Formula & Symmetry & System & experimental value & Method & Result \\
\hline
Hg2SiTe4 & I-42m & - & - & r2SCAN+rVV10 & calculated smallest direct bandgap minus fundamental bandgap of an isolated layer 0.34 eV; isolated-layer ionization energy IE (work function if metallic) 5.58 eV; work function difference ΔΦ between the two faces of a free-standing layer 0.00 eV; calculated bandgap difference ΔEg (isolated layer minus bulk crystal) 1.04 eV; net magnetic moment per unit area of a freestanding monolayer 0 μB per nm² \\
LiVCl3 & P-31m & - & - & r2SCAN+U & volume 20.3 Å³ per atom \\
LiBaH3 & Pm-3m & - & density = 3.756 g/cm³ (perovskite, X-ray powder diffraction) & DFT-r2SCAN & density 3.83 g/cc; formation energy ΔEcp relative to the most competing phases -58 meV per atom; energy of cohesion 2.75 eV atom⁻¹ \\
monoclinic silver monoxide & - & - & volume = 13.33 Å³/atom (diffraction) & DFT-PBE & volume 14.4 Å³ per atom \\
manganese vanadium oxide (MnV2O7) & R-3 & - & - & r2SCAN+U & density 2.95 g/cc; formation energy ΔEcp relative to the most competing phases 8 meV per atom \\
BaBeHBr3 & P21/c & - & - & HSE06+D3 & volume 26.2 Å³ per atom \\
potassium silver iodide (K2AgI) & R-3m & - & - & r2SCAN+rVV10 & magnetic moment 0.00 Bohr magnetons per atom \\
nickel rhenium fluoride (NiReF6) & Fm-3m & - & - & r2SCAN+U & density 4.86 g/cc \\
HgNiO2 & R-3m & - & - & r2SCAN+U & modulus of rigidity (G) 27 GPa; Young's modulus (Y) 75 GPa \\
lithium manganese rhenium oxide (Li2MnReO6) & R-3 & - & - & DFT-r2SCAN & volume 9.6 Å³ per atom \\
V4C2N & P2/c & spin-unpolarized & - & DFT-r2SCAN & ΔEf -0.80 eV atom⁻¹ \\
sodium copper arsenide (NaCu4As2) & R-3m & - & - & r2SCAN+rVV10 & magnetic moment 0.00 Bohr magnetons per atom \\
cesium strontium lead iodide (Cs2SrPbI6) & P4/mmm & - & - & HSEsol & volume 50.3 Å³ per atom \\
cesium silver bromide (CsAgBr2) & P3221 & - & - & r2SCAN+rVV10 & compression modulus 12 GPa \\
chromium vanadium chloride (Cr3VCl8) & C2/m & - & - & r2SCAN+rVV10 & volume 22.0 Å³ per atom \\
K2CdAu2(CN)6 & C2/m & - & - & DFT-r2SCAN & magnetic moment 0.00 Bohr magnetons per atom \\